DFT results

Crystal  Symmetry  System  Theory  Remark  Volume per atom [Å³ per atom]  experiment
Sc2Hf2Pd9Pt3  I4/mmm  -  GGA-PBEsol  -  15.4  -
GaAl3B2N6  P3m1  at p = 2.5 GPa  GGA-PBEsol  -  9.0  -
RbPbI3  R-3c  -  PET-OMat-S (machine-learned potential)  -  49.2  -
triclinic Mg2V2O7  -  (001)-plane biaxial strain: -1.5%  GGA-PBEsol  -  11.9  unstrained Mg2V2O7 (P-1): volume 12.13 Å³/atom (diffraction)
Ni2CuAl5  Imm2  -  HSE  -  13.3  -
Mg2Hg6S5Se3  P3m1  +1.2% biaxial strain in the (11-20) plane  MACE-MPA-0+D3(BJ) (machine-learned potential)  -  26.7  -
BaLaCuS2Se  Cmcm  (100)-plane biaxial strain: +3%  SevenNet-l3i5 (machine-learned potential)  -  28.2  -
Hf2TiCrN4  Pmm2  (100)-plane biaxial strain: -1.6%  GGA-PBEsol  -  10.1  -
Ba4SnCl10  I4/m  -  r²SCAN  -  31.7  -
LaAu4Al3  P4/mmm  -  HSE  -  20.1  -
Fe5Ir  Amm2  -  SevenNet-0 (machine-learned potential)  doubtful: it relaxed to a cell whose proportions differ from the given one's by over 8%  12.0  -
CaMg2Ge2  I4/mmm  -  r²SCAN  -  22.1  -
Fe10CoPd  C2/m  under uniaxial strain of -2% in the [010] direction  EAM (force field)  -  11.8  -
Sr2NiCu  P63/mmc  -  WC  -  28.0  -
Ti7Ni6  R-3m  -0.75% biaxial strain in the (0001) plane  r²SCAN  -  13.3  -
Zr2PdCu3Al2  P3m1  -  HSE  -  15.9  -
NbSnS3Se  Pm  -  r2SCAN+rVV10  -  23.0  -
altaite (PbTe)  -  -  GGA-PBEsol  -  33.4  volume 33.36 Å³/atom (120 K, diffraction)
CdPb4SeTe4  Imm2  -  GGA-PBEsol  -  31.9  -
PtMnO2  R-3m  -  SevenNet-0 (machine-learned potential)  -  12.1  -
MgPb2  Pnma  -  GGA-PBEsol  -  27.2  -
BaZrSnO5  C2/c  -  rigid-ion Morse (force field)  -  16.4  -
TeO2  Aea2  -  r2SCAN+D3(BJ)  -  14.1  TeO2 (P41212): volume 14.66 Å³/atom (diffraction)
InAl2N3  Amm2  -  r²SCAN  -  11.6  -